compound & space group & functional & volume [Å³/atom] & experimental value \\
\hline
GaMn₆Nb₆Si₄Zn & P-62m, No. 189 & DFT-r2SCAN & 15.0 & - \\
N₂Pm₃SnSr₃Tl & R-3m, No. 166 & r2SCAN+rVV10 & 26.1 & - \\
Nb₂Se₅Zn₂ & P-3m1, No. 164 & r2SCAN+rVV10 & 19.8 & - \\
Cu₂SnTaTe₅ & P1, No. 1 & r2SCAN+rVV10 & 29.4 & - \\
GaNbO₅Sb & P2₁/c, No. 14 & r2SCAN+rVV10 & 12.9 & - \\
Ba₃Gd₃La₃NiSr₄Te₁₂ & P1, No. 1 & DFT-r2SCAN & 36.4 & - \\
HfIn₂O₅ & P-3m1, No. 164 & DFT-r2SCAN & 13.4 & - \\
FeB2 & I41/amd & DFT-r2SCAN & 7.9 & FeB2 (P6/mmm): volume = 8.12 Å³/atom (diffraction) \\
Al₁₁As₇Te₆ & F-43m, No. 216 & DFT-HSE06 & 27.1 & - \\
GeO₃Y & P2₁/c, No. 14 & DFT-r2SCAN & 14.5 & - \\
CIn₂Ti & P4/nmm, No. 129 & DFT-r2SCAN & 18.1 & - \\
LiO₂₇Ta₂₇ & P4/mmm, No. 123 & DFT-r2SCAN & 12.3 & - \\
CCu₂Te₃ & P1, No. 1 & r2SCAN+rVV10 & 22.3 & - \\
InSc₃Se₆ & P2/c, No. 13 & r2SCAN+rVV10 & 24.4 & - \\
PSe₃Y & P2₁/c, No. 14 & r2SCAN+rVV10 & 25.0 & - \\
Ca₅Co₆LaN₆ & P-4m2, No. 115 & DFT-r2SCAN & 15.1 & - \\
Co₆Cu₁₁Ni₄Pd₃ & I4/mmm, No. 139 & DFT-r2SCAN & 11.6 & - \\
Be₁₃C₅N₂ & P4/mmm, No. 123 & DFT-r2SCAN & 7.2 & - \\
AgCMo₆ & Amm2, No. 38 & DFT-r2SCAN & 14.7 & - \\
Al₂S₅Zr & R3m, No. 160 & r2SCAN+rVV10 & 20.9 & - \\
O₁₁Sr₄Ti₄ & Amm2, No. 38 & DFT-r2SCAN & 12.6 & - \\
Cu₂O₆W & Fddd, No. 70 & DFT-r2SCAN & 11.6 & - \\
BiGaMn₂Te₄Zn₂ & R3m, No. 160 & r2SCAN+rVV10 & 29.9 & - \\
TiV2Se3 & P63/mmc & r2SCAN+rVV10 & 18.4 & - \\